{"formula": "body-centered cubic Nb", "xc": "DFT-PBEsol", "unit-cell edge length a [Å]": 3.266, "calculated density [g/cc]": 8.857, "average nearest-neighbour interatomic distance [Å]": 2.828, "experiment": "a = 3.3 Å (293 K, X-ray diffraction), density = 8.57 g/cm³ (cubic, 298 K)"}
{"formula": "N3Sc2Y", "sg": "P-3m1", "xc": "DFT (LDA)", "lowest optical phonon frequency at Γ (imaginary shown as negative) [cm⁻¹]": 158.1}
{"formula": "RuO4", "sg": "P-43n", "case": "at 0.5 GPa", "xc": "rev-vdW-DF2", "electron band mass [m₀]": 2.28}
{"formula": "Zr3NbC4", "sg": "Pm-3m", "xc": "DFT-PBEsol", "density of states within about 0.2 eV of the Fermi energy [states/eV per atom]": 0.231, "isotropic shear modulus μ (Hill approximation) [GPa]": 185.8, "Young's modulus (Voigt–Reuss–Hill average) [GPa]": 448.9, "C11 [GPa]": 543.3, "C12 [GPa]": 112.8, "C44 [GPa]": 168.4}
{"formula": "BaBiNaO6Zr", "sg": "F-43m", "xc": "DFT (LDA)", "calculated density [g/cc]": 6.565, "average nearest-neighbour interatomic distance [Å]": 2.230, "unit-cell edge length a [Å]": 8.258, "mean Bi-site bond distance (CN = 6) [Å]": 2.074}
{"formula": "W4GaAlC2", "sg": "P-6m2", "case": "on the lattice of Cr4GaAlC2", "xc": "DFT-PBEsol", "density of states within about 0.2 eV of the Fermi energy [states/eV per atom]": 0.447}
{"formula": "TiNbCo4", "sg": "F-43m", "case": "+3% biaxial strain in the (110) plane", "xc": "DFT-r2SCAN", "density of states within about 0.2 eV of the Fermi energy [states/eV per atom]": 1.527}
{"formula": "GaInSe2", "case": "2D sheet", "xc": "DFT-r2SCAN", "remark": "doubtful", "E_vac − E_VBM [eV]": 6.05}
{"formula": "CuNaSe", "sg": "P4/nmm", "case": "+2% [110] uniaxial strain, lateral dimensions fixed", "xc": "CHGNet 0.3.0 (machine-learned potential)", "lowest optical phonon frequency at Γ (imaginary shown as negative) [cm⁻¹]": -33.09}
{"formula": "B2 AuLi", "case": "(111) in-plane biaxial strain of +3%, no out-of-plane cell relaxation", "xc": "DFT-r2SCAN", "density of states within about 0.2 eV of the Fermi energy [states/eV per atom]": 0.215, "⟨v_F⟩ [10⁵ m/s]": 11.56, "half-trace of the in-plane stress tensor (compression negative) [GPa]": 3.670}
{"formula": "Föppl-structure LiO", "case": "+1% axial strain in the [11-20] direction", "xc": "DFT-PBEsol", "total energy per atom referenced to zero strain [meV per atom]": 0.235, "stress along the uniaxial loading direction (positive for tension) [GPa]": 1.496}
{"formula": "CuAu-I AlAs2Ga", "case": "(001) in-plane biaxial strain of +2%", "xc": "DFT-PBE", "lowest optical phonon frequency at Γ (imaginary shown as negative) [cm⁻¹]": 86.75}
{"formula": "CsPbCl3", "sg": "Pm-3m", "case": "on the lattice of CsHgCl3", "xc": "SCAN", "polycrystalline Poisson's ratio ν (Hill average)": 0.375, "experiment": "unstrained CsPbCl3 (cubic perovskite, Pm-3m): Poisson's ratio = 0.373 (single crystal, 323 K, isotropic Hill average from single-crystal elastic constants, ultrasonic pulse)"}
{"formula": "OSn", "sg": "Cmc2_1", "xc": "HSE03", "calculated energy band gap [eV]": 1.91, "experiment": "OSn (P4/nmm): band gap = 0.7 eV (indirect, approximate)"}
{"formula": "Co2GaNdSn", "sg": "P4/nmm", "xc": "DFT-PBE", "unit-cell edge length a [Å]": 4.326, "c [Å]": 9.818}
{"formula": "CaMg3", "sg": "Fm-3m", "xc": "DFT-PBEsol", "average volume per atom [Å^3/atom]": 25.4}
{"formula": "18R-SZn", "case": "(0001) in-plane biaxial strain of +0.5%", "xc": "Stillinger-Weber (force field)", "average volume per atom [Å^3/atom]": 19.8, "experiment": "unstrained SZn (10-layer polytype, P63mc): volume = 19.76 Å³/atom (diffraction)"}
{"formula": "AlGaPSb", "sg": "Pmm2", "xc": "DFT-PBE", "isotropic shear modulus μ (Hill approximation) [GPa]": 36.49, "Young's modulus (Voigt–Reuss–Hill average) [GPa]": 90.96}
{"formula": "PtTe2", "sg": "P-3m1", "xc": "vdW-DF-cx", "C13 [GPa]": 46.69, "C33 [GPa]": 59.06, "C44 [GPa]": 37.72, "polycrystalline Poisson's ratio ν (Hill average)": 0.288}
{"formula": "Cd4O4PY", "sg": "P4/mmm", "case": "(001) in-plane biaxial strain of +2.4%, no out-of-plane cell relaxation", "xc": "rev-vdW-DF2", "remark": "doubtful: it includes the strain energy of another functional's geometry", "total energy per atom referenced to zero strain [meV per atom]": 20.43}
{"formula": "CHfMo5N5", "sg": "P3m1", "case": "(11-20) in-plane biaxial strain of -4.5%", "xc": "DFT-PBE", "density of states within about 0.4 eV of the Fermi energy [states/eV per atom]": 0.406}
{"formula": "Cd2MgSSe2", "sg": "Imm2", "case": "(001) in-plane biaxial strain of -2.4%", "xc": "DFT (LDA)", "remark": "doubtful; without LO-TO splitting", "top zone-centre optical mode [cm⁻¹]": 358}
{"formula": "As2Ga3N", "sg": "I-4m2", "xc": "DFT-PBEsol", "lowest optical phonon frequency at Γ (imaginary shown as negative) [cm⁻¹]": 63.05}
{"formula": "beta-N4Sn3", "sg": "P6_3/m", "xc": "PBE+D3(BJ)", "isotropic shear modulus μ (Hill approximation) [GPa]": 28.72, "Young's modulus (Voigt–Reuss–Hill average) [GPa]": 79.04, "C11 [GPa]": 133.7, "C12 [GPa]": 110.1, "C13 [GPa]": 57.57, "C33 [GPa]": 245.7, "experiment": "N4Sn3 (γ, spinel, Fd-3m): shear modulus = 64 GPa (nanoindentation)"}